Simulation summary

formula, symmetry, method, mean atomic volume [Å3/atom], experimental value
BaCa2MgSi2O8, "P-3, No. 147", r2SCAN, 12.4, volume = 12.38 Å³/atom (diffraction)
Mo2SnS6, "P-3m1, No. 164", r2SCAN+rVV10, 19.5, -